Simulation summary

Within PBE, hexagonal vanadium diboride is found to have an atomic volume of 8 Å³/atom. In experiments on VB2 (P6/mmm), the volume is 7.82 Å³/atom (diffraction). Within r2SCAN+rVV10, AgCu3S5 (R3m, #160) is found to have an atomic volume of 19 Å³/atom. LiMg2AlF8 (Cmm2, #35) was studied in r2SCAN, where its atomic volume equals 10 Å³/atom. Within r2SCAN, Li2MgTiO4 (Pna21) is found to have an atomic volume of 11 Å³/atom. La3Sn2Si (C2/m, #12) was studied in r2SCAN, where its atomic volume equals 30 Å³/atom. Within PBE, Sm4O4Se3 (Amm2, #38) is found to have an atomic volume of 20 Å³/atom. When it is measured, the volume is 19.02 Å³/atom (293 K, diffraction). Within r2SCAN+rVV10, HgPt2I6 (P21/c) is found to have an atomic volume of 37 Å³/atom. Within PBE, natisite-type Na2TiGeO5 is found to have an atomic volume of 13 Å³/atom. As measured, Na2TiGeO5 (P4/nmm) has a volume of 12.71 Å³/atom (diffraction). LiCa2AlSn2 (P2_1/m, #11) (NM calculation) was studied in PBE, where its atomic volume equals 25 Å³/atom. Within r2SCAN+rVV10, ArK2Te (Fm-3m) is found to have an atomic volume of 35 Å³/atom. Within PBE, bcc iron is found to have an atomic volume of 11 Å³/atom. When it is measured, the volume is 11.64 Å³/atom (10 K, diffraction). WMoCl6 (C2, #5) was studied in r2SCAN+U, where its atomic volume equals 26 Å³/atom.